Computed values

crystal & symmetry & case & method & remark & ω$_{max}$(Γ) [1/cm] & experiment \\
\hline
CaCdK$_{2}$Sb$_{2}$ & P$\bar{4}$m2 & +2.4% [100] uniaxial strain & PET-MAD-S 1.6 (machine-learned potential) & without LO-TO splitting & 204 & - \\
BrF$_{2}$K$_{3}$ & Immm & - & SG4 & without LO-TO splitting & 217 & - \\
awaruite (FeNi$_{3}$) & - & -3% [110] uniaxial strain & PBEsol & without LO-TO splitting & 314 & - \\
Au$_{3}$PY & P4mm & - & PBEsol & without LO-TO splitting & 358 & - \\
SSc$_{4}$ & R$\bar{3}$m & at 2 GPa & MACE-MPA-0 (machine-learned potential) & without LO-TO splitting & 338 & - \\
zinc blende gallium(III) antimonide & F$\bar{4}$3m & - & PET-OMAD-S (machine-learned potential) & without LO-TO splitting & 214 & highest zone-centre phonon 225.6 cm⁻¹ (zinc blende, Raman scattering) \\
Ge$_{3}$Se$_{6}$Sn$_{2}$ & C2 & - & PBEsol & without LO-TO splitting & 188 & - \\
CuLuSi & P6$_{3}$/mmc & - & PET-OMAD-S (machine-learned potential) & without LO-TO splitting & 336 & - \\
AlO$_{4}$W & C2/m & +2% biaxial strain in (001), no Poisson relaxation & HSE06 & without LO-TO splitting & 864 & - \\
GaAlIn2PAs3 & Pmm2 & - & HSE06 & without LO-TO splitting & 351 & - \\
HfZrSnSe6 & P312 & -1.5% biaxial strain in the (0001) plane, other dimensions held & PET-OMat-S+D3(BJ) (machine-learned potential) & without LO-TO splitting & 245 & - \\
AuLaO$_{2}$ & R$\bar{3}$m & - & PBEsol & without LO-TO splitting & 639 & - \\